Calculated properties

According to r²SCAN, InTaO4 (C2/m, No. 12) (+0.75% uniaxial strain parallel to [010]) (remark: without LO-TO splitting) has an ω_max(Γ) of 912 1/cm. Experimentally, unstrained InTaO4 (P2/c) has a highest zone-centre phonon of 829 cm⁻¹ (powder, Raman scattering). According to r²SCAN, CrHfWN3 (P3m1, No. 156) (remark: without LO-TO splitting) has an ω_max(Γ) of 640 1/cm. At the SevenNet-l3i5 (machine-learned potential) level, Zr3Sc3Ru2Pd4 (I4/mmm, No. 139) (biaxially strained by -0.8% in the (110) plane) (remark: without LO-TO splitting) shows an ω_max(Γ) of 234 1/cm. According to SevenNet-0 (machine-learned potential), Y3Sc5O4 (C2) (remark: without LO-TO splitting) has an ω_max(Γ) of 400 1/cm. According to PET-OMAD-S (machine-learned potential), PtPdAgMg (Pmmm, No. 47) (remark: without LO-TO splitting) has an ω_max(Γ) of 253 1/cm. At the SevenNet-0 (machine-learned potential) level, TiW2RuN4 (P-3m1, No. 164) (remark: without LO-TO splitting) shows an ω_max(Γ) of 624 1/cm. At the GGA-PBEsol level, BaPb2F6 (Immm, No. 71) (remark: without LO-TO splitting) shows an ω_max(Γ) of 311 1/cm. According to r²SCAN, Cs3TeO4Cl (P-43m) (remark: without LO-TO splitting) has an ω_max(Γ) of 774 1/cm. According to HISS, LaPd4Zn (Cmmm, No. 65) (-4.5% biaxial strain parallel to (100), zero out-of-plane strain) (remark: without LO-TO splitting) has an ω_max(Γ) of 300 1/cm. According to PET-OMat-S (machine-learned potential), AgCuSn (Imm2, No. 44) (remark: without LO-TO splitting) has an ω_max(Γ) of 161 1/cm. According to PET-MAD-S 1.6 (machine-learned potential), In4GaNSb4 (R3m, No. 160) (remark: without LO-TO splitting) has an ω_max(Γ) of 522 1/cm. At the HSE level, AlBiO3 (C2/m, No. 12) (biaxially strained by +1% in the (001) plane) (remark: without LO-TO splitting) shows an ω_max(Γ) of 658 1/cm. At the GGA-PBEsol level, ZnO (R3m, No. 160) (+4.5% uniaxial strain parallel to [0001]) (remark: without LO-TO splitting) shows an ω_max(Γ) of 533 1/cm. In experiments on ZnO (P63mc), the highest zone-centre phonon is 552 cm⁻¹ (the silent B1 mode, at 10 K, by inelastic neutron scattering, on a single crystal). According to r²SCAN, kotulskite (PdTe) (P63/mmc) (-1.5% uniaxial strain along [0001]) (remark: without LO-TO splitting) has an ω_max(Γ) of 181 1/cm. According to MACE-MPA-0 (machine-learned potential), Sr2RuZnO6 (I4/m, No. 87) (remark: without LO-TO splitting) has an ω_max(Γ) of 690 1/cm. According to r²SCAN, AlBN2 (R3m, No. 160) (+1.5% uniaxial strain parallel to [0001]) (remark: without LO-TO splitting) has an ω_max(Γ) of 1139 1/cm. At the rVV10 level, S (P3_221, No. 154) (+1.5% uniaxial strain parallel to [0001]) (remark: doubtful: it relaxed to a cell whose proportions differ from the given one's by over 8%; without LO-TO splitting) shows an ω_max(Γ) of 468 1/cm. As measured, unstrained S (orthorhombic (rhombic), Fddd) has a highest zone-centre phonon of 477 cm⁻¹ (100 K, Raman-active Ag internal mode, Raman scattering). At the GGA-PBEsol level, PbCd5Se6 (C2/m, No. 12) (remark: without LO-TO splitting) shows an ω_max(Γ) of 165 1/cm. According to BEEF-vdW, BeZn4S5 (I-4m2, No. 119) (remark: without LO-TO splitting) has an ω_max(Γ) of 543 1/cm. At the GGA-PBEsol level, Ga4Cd (C2/m, No. 12) (remark: without LO-TO splitting) shows an ω_max(Γ) of 207 1/cm. According to PET-MAD-S 1.6 (machine-learned potential), CsAgPo (P4/nmm, No. 129) (+3% biaxial strain parallel to (001), zero out-of-plane strain) (remark: without LO-TO splitting) has an ω_max(Γ) of 80 1/cm. According to SevenNet-0 (machine-learned potential), Au5InF8 (I-4m2) (remark: without LO-TO splitting) has an ω_max(Γ) of 386 1/cm. At the GGA-PBEsol level, Mo4W3Al (Pmmm) (remark: without LO-TO splitting) shows an ω_max(Γ) of 355 1/cm. According to GGA-PBEsol, Si2CGe (Fmm2, No. 42) (-2.4% uniaxial deformation along [001], cell otherwise fixed) (remark: without LO-TO splitting) has an ω_max(Γ) of 703 1/cm.